{"formula": "trigonal PbBi4Te7", "sg": "P-3m1, #164", "xc": "GFN1-xTB (tight binding)", "volume per atom [Å^3/atom]": 30.3}
{"formula": "L10 PdFe", "xc": "DFT (PBE)", "volume per atom [Å^3/atom]": 13.8}
{"formula": "cubic MgO", "sg": "Fm-3m, #225", "case": "+1.2% (001) biaxial strain", "measured": "unstrained MgO (Fm-3m): volume 9.33 Å³/atom (diffraction)", "xc": "PET-OMAD-S+D3(BJ) (machine-learned potential)", "volume per atom [Å^3/atom]": 9.3}
{"formula": "Hg2TeS", "sg": "Fmmm", "xc": "r2SCAN meta-GGA", "volume per atom [Å^3/atom]": 26.4}
{"formula": "Si", "sg": "P63/mmc", "measured": "Si (Fd-3m): volume 20.02 Å³/atom (300 K, diffraction)", "xc": "DFT (PBEsol)", "volume per atom [Å^3/atom]": 14.0}
{"formula": "monoclinic VW2CN2", "sg": "Cm, #8", "case": "-1.5% (010) biaxial strain", "xc": "PET-MAD-S 1.6 (machine-learned potential)", "volume per atom [Å^3/atom]": 9.6}
{"formula": "orthorhombic AlTaO4", "sg": "Cmmm, #65", "measured": "AlTaO4 (C2/m): volume 11.73 Å³/atom (diffraction)", "xc": "DFT-LDA", "volume per atom [Å^3/atom]": 10.1}
{"formula": "ZrMoN2", "sg": "P-6m2", "case": "+1% uniaxial strain along [1-100]", "xc": "PET-OMAD-S (machine-learned potential)", "volume per atom [Å^3/atom]": 10.7}
{"formula": "NbVO4", "sg": "Cmmm", "xc": "PET-OMat-S (machine-learned potential)", "volume per atom [Å^3/atom]": 11.6}
{"formula": "Li4Cl3Br", "sg": "Cmmm", "case": "-2% uniaxial strain along [100]", "xc": "DFT (PBE)", "volume per atom [Å^3/atom]": 17.8}
{"formula": "orthorhombic ordered HfGe0.5Si0.5Te4", "sg": "Pmmm, #47", "xc": "DFT (PBEsol)", "volume per atom [Å^3/atom]": 30.8}
{"formula": "tetragonal ordered Hf0.75Zr0.25O2", "sg": "P-42m, #111", "xc": "DFT (PBEsol)", "volume per atom [Å^3/atom]": 10.9}
{"formula": "antiperovskite Fe3RhN", "case": "-0.5% (001) biaxial strain", "xc": "DFT (PBE)", "volume per atom [Å^3/atom]": 11.3}
{"formula": "monoclinic Al2B3N4As", "sg": "Cm, #8", "xc": "PET-OMAD-S (machine-learned potential)", "volume per atom [Å^3/atom]": 9.0}
{"formula": "hexagonal ordered Al0.75In0.25N", "sg": "P6_3mc, #186", "case": "+2% (0001) biaxial strain", "xc": "DFT (PBEsol)", "volume per atom [Å^3/atom]": 11.9}
{"formula": "orthorhombic Pt3Al3BC", "sg": "Amm2, #38", "xc": "DFT (PBE)", "volume per atom [Å^3/atom]": 15.0}
{"formula": "orthorhombic PbSi5C4Ge2", "sg": "Pmm2, #25", "xc": "PET-OMat-S (machine-learned potential)", "volume per atom [Å^3/atom]": 14.9}
{"formula": "LaAuSb2", "sg": "P4/nmm", "measured": "volume 25.66 Å³/atom (diffraction)", "xc": "DFT (PBEsol)", "volume per atom [Å^3/atom]": 25.3}
{"formula": "cubic Co3NiSi8", "sg": "Pm-3m, #221", "case": "+1.6% uniaxial deformation along [001]", "xc": "DFT (PBE)", "volume per atom [Å^3/atom]": 13.0}
{"formula": "rhombohedral MoSiC2", "sg": "R3m, #160", "xc": "DFT (PBE)", "volume per atom [Å^3/atom]": 11.7}
{"formula": "BaPbHfZrO6", "sg": "Pmmm", "xc": "DFT (PBEsol)", "volume per atom [Å^3/atom]": 14.3}
{"formula": "cubic Mo2Co", "sg": "Fm-3m, #225", "case": "at 16 gigapascals", "xc": "PET-OMAD-S (machine-learned potential)", "volume per atom [Å^3/atom]": 14.3}
{"formula": "Nb2CAs MAX phase", "xc": "r2SCAN meta-GGA", "volume per atom [Å^3/atom]": 14.4}
{"formula": "TiSiO4", "sg": "Cmmm", "xc": "DFT (PBE)", "volume per atom [Å^3/atom]": 9.3}
{"formula": "rhombohedral NiAgAl2", "sg": "R3m, #160", "case": "+3% (0001) biaxial strain", "xc": "DFT (PBEsol)", "volume per atom [Å^3/atom]": 15.1}
{"formula": "orthorhombic MgV2Nb2O9", "sg": "Cmc2_1, #36", "xc": "PBE+U", "volume per atom [Å^3/atom]": 11.3}
{"formula": "monoclinic MgGeO3", "sg": "C2/m, #12", "measured": "MgGeO3 (C2/c): volume 10.88 Å³/atom (293 K, diffraction)", "xc": "SevenNet-l3i5+D3(BJ) (machine-learned potential)", "volume per atom [Å^3/atom]": 10.3}
{"formula": "kesterite Ag2ZnSnS4", "xc": "r2SCAN meta-GGA", "volume per atom [Å^3/atom]": 23.0}
{"formula": "orthorhombic ordered Hf0.5Zr0.5NbO4", "sg": "Amm2, #38", "xc": "DFT (PBEsol)", "volume per atom [Å^3/atom]": 10.6}
{"formula": "Sc2Ga2AlN5", "sg": "R-3m", "xc": "MACE-MPA-0 (machine-learned potential)", "volume per atom [Å^3/atom]": 10.2}
{"formula": "Y2AlSi2", "sg": "Immm", "case": "+1.5% uniaxial strain along [010]", "measured": "unstrained Y2AlSi2 (Immm): volume 20.17 Å³/atom (diffraction)", "xc": "r2SCAN meta-GGA", "volume per atom [Å^3/atom]": 20.5}
{"formula": "trigonal Sn3N4", "sg": "P31c, #159", "xc": "PET-OMat-S (machine-learned potential)", "volume per atom [Å^3/atom]": 17.4}